Computed values

Task: estimate the r2SCAN result for β-K2SO4.
Answer: highest Γ phonon frequency (with NAC) 1175 cm^-1

Task: estimate the LDA result for zircon-type LuVO4 (remark: the highest of several in any direction).
Answer: LO phonon frequency at Γ 977 cm^-1

Task: estimate the PBE result for Ba3V4O13 (space group C2/c) (remark: it relaxed far from the starting structure).
Answer: mean atomic volume 18 A^3/atom
In the lab, it shows a volume of 16.68 Å³/atom (diffraction).

Q: What does PBEsol give for Heusler Co2TiAl (space group Fm-3m)?
A: The spin magnetic moment μS on the cobalt atom is 0.57 μ_B.
Experimentally, it has an ordered moment of 0.35 μB (for Co).

Task: estimate the RPBE result for EuF3 (space group Pnma) (remark: it relaxed far from the starting structure).
Answer: formation energy per atom -3.5 eV atom⁻¹
Experiment gives it a formation enthalpy of -1584 kJ/mol.

Q: What does r2SCAN0 give for Tb4GaSbS9 (space group Aea2) (on the r2SCAN structure) (remark: 4f levels left out)?
A: The theoretical VBM–CBM gap is 4.0 eV.
In experiments on it, the band gap is 2.44 eV (orthorhombic).

Task: estimate the B3LYP result for Eu2W3O12 (space group C2/c).
Answer: formation energy per atom -2.7 eV atom⁻¹

Task: estimate the LDA, Reuss's bound, as under hydrostatic pressure result for hexagonal MgB2.
Answer: bulk elastic modulus 155 GPa
When it is measured, the bulk modulus is 155 GPa (hexagonal MgB2 (AlB2 type), powder, 300 K, synchrotron x-ray diffraction in diamond anvil cell).

Task: estimate the r2SCAN0 result for anosovite-type Ta3N5 (on the r2SCAN structure).
Answer: theoretical VBM–CBM gap 3.2 eV

Task: estimate the SCAN result for Pb3(B3O7)(NO3) (space group Pnma).
Answer: theoretical VBM–CBM gap 3.4 eV

Task: estimate the r2SCAN result for Cu2MnIn (space group Fm-3m).
Answer: crystal cohesive energy 3.41 eV atom⁻¹

Q: What does BLYP give for KYbW2O8 (space group C2/c)?
A: The formation energy per atom is -2.6 eV atom⁻¹.

Task: estimate the r2SCANh result for Rb2CO3 (space group P21/c).
Answer: theoretical direct band gap 5.03 eV

Task: estimate the MACE-MPA-0 (a learned potential that was trained on PBE), at its own relaxed structure and not DFT's result for AuI (space group P42/ncm).
Answer: formation energy per atom -0.1 eV atom⁻¹
Experimentally, AuI (P42/ncm) has a formation enthalpy of 0 eV/atom (powder, 298.15 K, evaluated thermochemical table).

Q: What does PBE give for GaCl3 (space group C2/m)?
A: The formation energy per atom is -1.1 eV atom⁻¹.
When it is measured, the formation enthalpy is -525 kJ/mol (298 K, thermochemical tables).

Q: What does r2SCAN give for rock-salt YN (space group Fm-3m)?
A: The crystal cohesive energy is 6.41 eV atom⁻¹.
As measured, it has a cohesive energy of 1197 kJ/mol (heats of formation).

Task: estimate the r2SCAN+D3 result for Ba3MgTa2O9 (space group P-3m1) (remark: of the electrons alone, at long wavelengths).
Answer: real part of the refractive index 2.07 and birefringence δ 0.0232

Q: What does PBE give for PdSe (space group P42/mbc)?
A: The mean atomic volume is 21 A^3/atom.
Experimentally, it has a volume of 19.50 Å³/atom (153 K, diffraction).

Q: What does PBE+D3 give for trirutile ZnTa2O6?
A: The mean atomic volume is 12 A^3/atom.
In the lab, ZnTa2O6 (Pbcn) shows a volume of 11.32 Å³/atom (diffraction).

Q: What does revPBE+D3 give for graphite (C) (space group P63/mmc)?
A: The cell parameter a is 2.471 Å and the c lattice constant is 6.413 Å.
In the lab, it shows a = 2.461, c = 6.709 Å (graphite).

Task: estimate the PBEsol result for rock-salt KF.
Answer: longitudinal sound speed cl 4.71 km/s, transverse sound speed cT 2.65 km/s and Debye temperature (ΘD) 327 K
When KF (Fm-3m) is measured, the longitudinal speed of sound is 4.63 km/s (rock salt, 300 K, Hill average of single-crystal constants, ultrasonic pulse), the transverse speed of sound is 2.609 km/s (rock salt, 298 K, Hill average of single-crystal constants, ultrasonic pulse) and the Debye temperature is 336 K (measured at about half the Debye temperature).

Q: What does HSE06+D3 give for face-centered cubic Sr?
A: The elastic stiffness c33 is 14.9 GPa, the elastic stiffness c44 is 10.7 GPa and the elastic stiffness c66 is 10.7 GPa.
Measurements on Sr (Fm-3m) find a C44 of 9.9 GPa (from measured phonon spectra).

Task: estimate the r2SCANh result for α-BeH2 (space group Ibam).
Answer: isotropic shear modulus 26.5 GPa, Young's modulus (isotropic average) 60.0 GPa, isotropic Poisson's ratio 0.132, elastic stiffness c11 50.3 GPa, elastic stiffness c12 2.0 GPa and elastic stiffness c13 2.9 GPa

Q: What does SCAN give for WCl6 (space group R-3)?
A: The mean atomic volume is 27 A^3/atom.
Experiment gives it a volume of 25.50 Å³/atom (diffraction).

Task: estimate the r2SCAN0 result for Hg3AsS4Cl (space group P63mc).
Answer: formation energy per atom -0.4 eV atom⁻¹

Task: estimate the optB86b-vdW result for cubic GaMo4S8.
Answer: cell parameter a 9.745 Å
Experimentally, it has a = 9.74 Å (diffraction).

Task: estimate the BEEF-vdW result for Heusler Mn2VAl (space group Fm-3m).
Answer: net spin moment 0.5 Bohr magnetons per atom
Experiment gives it a saturation moment per atom of 0.455 μB (L2_1).

Q: What does r2SCANh give for monoclinic HfO2 (space group P21/c) (on the r2SCAN structure)?
A: The theoretical direct band gap is 5.54 eV.
Experimentally, it has a smallest direct gap of 5.61 eV (monoclinic, powder, 300 K, diffuse reflectance).

Q: What does HSE06+D3 give for B1 NaBr (remark: of the electrons alone, at long wavelengths)?
A: The real part of the refractive index is 1.67 and the birefringence δ is 0.000.
As measured, it has a refractive index of 1.615 (n infinity, electronic limit, no wavelength).

Q: What does PBE give for ferroelectric LiTaO3?
A: The cell parameter a is 5.194 Å and the c lattice constant is 13.924 Å.
Measurements on it find a = 5.154, c = 13.783 Å (single crystal).

Task: estimate the SCAN result for monoclinic Li2CO3.
Answer: theoretical VBM–CBM gap 5.8 eV
In the lab, it shows an optical gap of 7.5 eV (roughly, between 7.1 and 7.6 eV by the onset's assumed shape, at 295 K, by reflection electron energy loss spectroscopy).

Task: estimate the revPBE+D3 result for iridarsenite (IrAs2).
Answer: mean atomic volume 17 A^3/atom
In the lab, IrAs2 (P21/c) shows a volume of 17.34 Å³/atom (diffraction).